crystal; symmetry; case; method; remark; top zone-centre optical mode [cm^-1]; measured
W-Ag-Ni compound WAg2Ni; #47; -; PET-OMat-S (machine-learned potential); without LO-TO splitting; 238; -
Ba-Pd-Cd-Ga compound BaPdCdGa; #160; +2% uniaxial strain along [0001], other dimensions held; r2SCAN; without LO-TO splitting; 164; -
Hf-Ti-Au compound HfTiAu2; #99; -; PBEsol; without LO-TO splitting; 254; -
ZrPt6Si4; P-6m2; -; PBEsol; without LO-TO splitting; 452; -
magnesium zinc oxide MgZn2O3; #115; -; r2SCAN; without LO-TO splitting; 640; -
yttrium palladium aluminum silicide Y3PdAl3Si2; #189; -; PBEsol; without LO-TO splitting; 328; -
zirconium manganese cobalt germanide ZrMnCoGe; #216; +3% biaxial strain in the (001) plane, other dimensions held; PBEsol; without LO-TO splitting; 231; -
strontium lead selenide Sr4PbSe5; #87; -; MACE-MPA-0 (machine-learned potential); without LO-TO splitting; 135; -
barium zinc fluoride Ba2ZnF6; #164; +0.75% uniaxial strain along [0001]; r2SCAN; without LO-TO splitting; 451; -
Hg4 Se2 Sn1 Te3; #160; -; r2SCAN; without LO-TO splitting; 153; -
S; #67; -; r2SCAN+D3(BJ); without LO-TO splitting; 749; S (Fddd): highest zone-centre phonon = 476.8 cm⁻¹ (vibrational spectroscopy below 20 K)
YIn2AlN4; I-4; -; LDA; without LO-TO splitting; 649; -